formula	symmetry	case	experimental value	functional	remark	result
ordered Ta0.25Nb0.75C	Pmm2	molybdenum dopant on a tantalum site, 1/4 substitution	-	PET-OMAD-S (machine-learned potential)	-	substitutional energy 1.18 eV
rhombohedral GeSe	-	free-standing 2D crystal, 1-layer slab	GeSe (Pnma): band gap 1.26 eV (nanostructure, 4 layers, diffuse reflectance)	DFT-LDA	-	theoretical VBM–CBM gap 2.19 eV
Nb1 O4 Y1	P21	-	Nb1 O4 Y1 (M fergusonite (monoclinic), C2/c): highest zone-centre phonon 815 cm⁻¹ (powder, Raman-active modes only, Raman spectroscopy)	DFT (PBEsol)	without LO-TO splitting	highest-frequency Γ mode without LO–TO splitting 756 cm-1
Ge4 S2 Se1 Te1	-	neutral antisite germanium on the tellurium sublattice in a sheet, supercell of 32 atoms	-	DFT (PBEsol)	-	theoretical largest Eg near the Fermi energy 0.641 eV; theoretical energy of the lowest unoccupied state relative to the highest occupied state 0.000 eV
Li2 S3	Cmc21	-	-	MACE-MPA-0 (machine-learned potential)	-	θD^el 252.6 K
ordered Sn0.125Si0.875C	Pm	neutral silicon vacancy (site 1 of 7), 32-atom supercell, elemental reference states	-	PBE+D3(BJ)	doubtful: it includes the strain energy of another functional's geometry	defect formation energy 7.37 eV
Ge2 N2 O1	Cmc21	-	-	HSE06@PBE	-	theoretical VBM–CBM gap 4.33 eV
MoSeTe	P21/m	sheet, 2 layers	-	PBE+D3(BJ)	-	average nearest-neighbor distance ⟨dNN⟩ 2.605 angstrom; geometric thickness (center to center of the outermost atoms) 10.29 angstrom; average spacing between neighboring layers 6.565 angstrom
ordered Hf0.5Ti0.5Br4	P2	-	-	HSE06 hybrid DFT	-	theoretical VBM–CBM gap 2.81 eV
Sn3Si7	R3m	-	-	DFT (PBEsol)	-	unit cell dimension a 4.078 angstrom; unit-cell parameter c 50.09 angstrom
S5 Te1 W3	Cm	-	-	HSE06@PBE	-	theoretical VBM–CBM gap 1.30 eV
HfNi	-	(001) film, about 8 Å thick, with Zr for the outermost Hf	-	PBEsol+SOC	-	theoretical VBM–CBM gap 0.00 eV
Ag1 Au1 Cd2 Sb2 (11-20) surface	R3m	7.1 Å thick	-	MACE-MPA-0 (machine-learned potential)	-	surface energy γ 0.46 J m-2
alpha-Li2O (311) surface	-	12.6 Å thick	-	HSE06@PBE	-	valence band maximum below the vacuum level 5.50 eV
bcc Cr (001) surface	-	10.0 Å thick	bulk Cr (bcc, Im-3m): band gap 0 eV (a metal, no gap)	DFT (PBE)	doubtful	theoretical VBM–CBM gap 0.00 eV
Nb1 S4 V1	Pm	free-standing 2D crystal, 1-layer slab	-	PBE+D3(BJ)	-	cleavage energy 0.56 J m-2
Al5 As3 P1 Sb1	Imm2	-	-	MACE-MPA-0 (machine-learned potential)	-	V/N 23.9 Å³/atom
C6 Si5 Sn1	R3	-	-	DFT (PBE)	-	unit cell dimension a 5.497 angstrom; unit-cell parameter c 15.62 angstrom
Co1 Cu1 Si4	R-3m	neutral copper vacancy, 24-atom supercell, elemental reference states	-	PET-OMat-S (machine-learned potential)	-	defect formation energy 0.69 eV
W2Mo2S5Se3	Cm	sheet, 1 layer	-	DFT-LDA	doubtful	valence band maximum below the vacuum level 5.60 eV
C2 Ta1 V1	I41/amd	neutral vanadium vacancy, supercell of 32 atoms	-	DFT (PBEsol)	-	density of states N(E) averaged over approximately EF ± 0.4 eV 0.419 states/eV per atom
2H-AlP (11-20) surface	-	9.7 Å thick	-	DFT (PBEsol)	-	surface energy γ 0.91 J m-2
ordered Hf0.5Zr0.5N (001) surface	I41/amd	6.8 Å thick	-	r2SCAN meta-GGA	-	work function Φ 2.12 eV
Al3 As2 Ga2 P3	Cm	-	-	PET-OMAD-S (machine-learned potential)	-	Hill-averaged shear modulus GH 40.52 GPa; VRH-averaged elastic modulus E 103.0 GPa; Γ-point frequency of the computational cell's topmost phonon branch 430.6 cm-1